Calculated properties

## HfTi₂VO₈ in P2
GGA-PBEsol results
largest spin moment on one atom: 0.702 μB

## NiGa2S4 in P-3m1, sheet, 1 layer
PBE+D3(BJ) results
remark: not the ground state
largest spin moment on one atom: 1.277 μB

## ScIn₂GaO₆ in R3, lead-on-gallium substitution, substituted fraction x = 1/4
GGA-PBE results
largest spin moment on one atom: 0.119 μB

## cerium dialuminide (CeAl₂) in Fd-3m
GGA-PBEsol results
largest spin moment on one atom: 0.604 μB
experiment: ordered moment = 0.8 μB (for Ce, approximate amplitude of sinusoidally modulated moment (spin density wave))

## CdCuAl4O8 in F-43m
GGA-PBE results
largest spin moment on one atom: 0.597 μB

## CdPtF₆ in R-3, indium-on-cadmium substitution, substituted fraction x = 1/4
LAK results
largest spin moment on one atom: 0.241 μB

## Zn2TiO4 in P4122, neutral Zn-on-Ti antisite, 28-atom cell
PBEsol+U results
largest spin moment on one atom: 0.000 μB

## TiTaO₄ in I-4m2
GGA-PBEsol results
largest spin moment on one atom: 0.644 μB

## alpha-LiH2N in I-4, C substituting for N, 25% C
GGA-PBEsol results
remark: doubtful
largest spin moment on one atom: 0.162 μB

## MnCoSn₂O₆ in R3
GGA-PBEsol results
remark: not the ground state
largest spin moment on one atom: 4.312 μB
energy of mixing from CoSnO3 and MnSnO3 in the R32 structure: 6.529 meV/atom

## L12 Pt₃Fe in Pm-3m
PBE+rVV10L results
remark: not the ground state
largest spin moment on one atom: 3.152 μB
experiment: ordered moment = 3.3 μB (for Fe)

## chromium silicon tritelluride (CrSiTe₃) in R-3, sheet, 3 ML
r2SCAN+rVV10 results
largest spin moment on one atom: 3.199 μB

## WMoSe₄ in C2/m, bismuth-on-molybdenum substitution, substituted fraction x = 1/4
HSE results
largest spin moment on one atom: 0.480 μB

## nickel dibromide (NiBr₂) in R-3m
r²SCAN results
largest spin moment on one atom: 1.544 μB
experiment: ordered moment = 2 μB (for Ni)

## HfVO4 in Cmmm
GGA-PBEsol results
largest spin moment on one atom: 0.819 μB

## Mg₃ZnO₄ in Pmmm, neutral magnesium vacancy (site 1 of 2), calculated in a cell of 32 atoms
GGA-PBEsol results
largest spin moment on one atom: 0.138 μB

## stranskiite (CuZn₂As₂O₈)
PBEsol0 results
largest spin moment on one atom: 0.754 μB

## MoTa₂VO₈ in Cm
HSE results
largest spin moment on one atom: 1.704 μB

## Mn₃Sn in P6₃/mmc
GGA-PBE results
largest spin moment on one atom: 1.580 μB
experiment: ordered moment = 3 μB (for Mn, by neutron diffraction)

## Li₂TaNbO₆ in R3, neutral tantalum vacancy, calculated in a cell of 40 atoms
RPBE results
largest spin moment on one atom: 0.960 μB

## Tl₂VCS(11-20) in P-6m2, 3.5 Å thick film
r²SCAN results
largest spin moment on one atom: 0.958 μB

## cobalt dichloride (CoCl₂), sheet
optB86b-vdW results
largest spin moment on one atom: 2.501 μB

## Ti₂NbVO₈ in Immm
LAK results
largest spin moment on one atom: 1.719 μB

## NbV₂MoO₆ in R3
PBE+D2 results
remark: doubtful
largest spin moment on one atom: 1.343 μB

## ZnAlCrS₄ in Imma
GGA-PBEsol results
largest spin moment on one atom: 2.692 μB

## potassium aluminium molybdate (KAlMo₂O₈) in P-3m1, neutral molybdenum interstitial, calculated in a cell of 36 atoms
GGA-PBE results
remark: doubtful
largest spin moment on one atom: 1.729 μB

## sidorenkite (Na₃MnCPO₇)
optB86b-vdW results
largest spin moment on one atom: 4.481 μB

## CuFeOSe in P3m1
HSE results
remark: not the ground state
largest spin moment on one atom: 3.608 μB

## NaMnSb in P4/nmm
GGA-PBEsol results
largest spin moment on one atom: 3.574 μB
experiment: ordered moment = 4.08 μB (for Mn, at 24 K, by neutron diffraction)

## Li₂MnFeV₂O₈ in C2/m
r²SCAN results
largest spin moment on one atom: 3.949 μB

## GaAlN₂ in P4/mmm, neutral gallium vacancy, +0.8% biaxial strain in the (001) plane, 32-atom supercell
r2SCAN+D3(BJ) results
largest spin moment on one atom: 0.201 μB

## LMP (LiMnPO₄) in I-4, (100) surface plane, 7.2 Å thick film
DFT-LDA results
largest spin moment on one atom: 4.560 μB